Simulation summary

formula & space group & functional & result & expt. \\
\hline
PbYCuSe$_{2}$S & Cmcm & DD-r²SCANH with spin-orbit coupling & excess of the least direct gap over the band gap by DD-r2SCANH 0.25 eV & - \\
PrPdIn$_{5}$ & P4/mmm & DFT (PBEsol) & mean linear thermal expansion at 300 K in the full quasi-harmonic approximation by PBEsol 16.7 10⁻⁶/K; share of the other modes' expansion at 300 K that stiffening modes cancel, by PBEsol 0.0 % & - \\
Hg$_{2}$BOF$_{3}$ & Pnma & r²SCAN+rVV10 & volume 15.4 Å³ per atom & - \\
NaSrSn & P6$_{3}$/mmc & r²SCAN+rVV10 & width of the hyperbolic range of photon energy 0.00 eV; chroma C* 8; lightness L* 70; redness a* -3; yellowness b* -7; least plasma energy over polarisations 2.47 eV & - \\
YRuH$_{3}$ & Cmcm & DFT (PBEsol) & theoretical band gap 0.00 eV & - \\
KBi(CO3)2 & C2/c & hybrid DFT (HSE06) & formation energy -1.52 eV per atom & - \\
InBr & Cmcm & optB86b-vdW & volume 31.7 Å³ per atom & volume 32.67 Å³/atom (diffraction) \\
PdZrCl$_{6}$ & C2/m & r²SCAN+rVV10 & volume 25.2 Å³ per atom & - \\